DFT results

## NbAs2 (space group I4/mmm), neutral As-on-Nb antisite, 27-atom cell, Nb-rich
PET-MAD-S 1.6 (machine-learned potential) results
remark: doubtful: it includes the strain energy of another functional's geometry
formation energy: 4.40 eV

## CoAgAl$_2$ (space group P4/mmm, No. 123), neutral V$_\text{Ag}$, 32 atoms/cell
PBEsol results
mean outward shift of the defect site's first shell of neighbours: -0.042 Å
largest shift of a host atom: 0.059 Å

## PdNi (space group R-3m, No. 166), Al$_\text{Ni}$, with 6.25% aluminum
PBE results
remark: doubtful
net spin moment of the cell: 14.4 μB

## AgAl (space group P-6m2, No. 187)
SevenNet-l3i5 (machine-learned potential) results
formation energy: -0.05 eV per atom

## ZrSi2N4 (space group P21/m)
LDA results
remark: doubtful: it includes the strain energy of another functional's geometry
formation energy: -1.61 eV per atom

## K$_2$PdCl$_6$ (space group Fm-3m, No. 225), S$_\text{Cl}$, with 4.17% sulfur
PBE results
lattice constant a: 9.948 Å
mean distance from the doped site to its nearest neighbour: 2.294 Å
change in volume per atom: -0.218 %

## Si2CGe (space group Pmn21), (100) surface, 8.5 Å film
PBEsol results
computed band gap: 0.32 eV

## hexagonal close-packed Pd
PBE results
volume: 15.4 Å³ per atom
experiment: Pd (Fm-3m): volume = 14.71 Å³/atom (diffraction)